formula  space group  measured  theory  formation energy [eV per atom]
orthorhombic Ga$_{3}$Au$_{4}$Ag$_{2}$  Cmce, no. 64  -  r²SCAN  -0.11
CuIn2Se4  I-4  -  r2SCAN+rVV10  -0.50
monoclinic C$_{6}$H$_{9}$NO$_{6}$  Cc, no. 9  -  r2SCAN+rVV10  -0.67
tetragonal SnPtMg$_{2}$La  I4mm, no. 107  -  r²SCAN  -0.78
rhombohedral SnIn$_{3}$Tl$_{3}$Br$_{8}$  R-3m, no. 166  -  r2SCAN+rVV10  -0.78
orthorhombic PtRhFe$_{2}$  Pmmm, no. 47  -  r²SCAN  -0.27
monoclinic PmCeRb$_{2}$S$_{4}$  P2/m, no. 10  -  r2SCAN+rVV10  -2.14
tetragonal TlTe (thallium monotelluride)  I4/mcm, no. 140  formation enthalpy -0.233 eV per atom (at 298 K, by electromotive force measurements)  r2SCAN+rVV10  -0.28
orthorhombic Pt$_{2}$PdCaO$_{6}$  Cmmm, no. 65  -  r²SCAN  -1.25
rhombohedral Ag$_{2}$MnB$_{2}$O$_{6}$  R-3, no. 148  -  r2SCAN+U  -1.75
tetragonal Ni$_{12}$MnSb$_{3}$  P4/mmm, no. 123  -  r²SCAN  -0.12
orthorhombic RuY$_{2}$La  Cmcm, no. 63  -  r²SCAN  -0.25
triclinic PuAuO$_{5}$  P-1, no. 2  -  r²SCAN  -1.41
FeCu5  Amm2  -  r²SCAN  0.10
monoclinic TcBr$_{3}$Cl  Cc, no. 9  -  r2SCAN+rVV10  -0.68
Sr3Pd2Zn2P4  P-3m1  -  r²SCAN  -0.99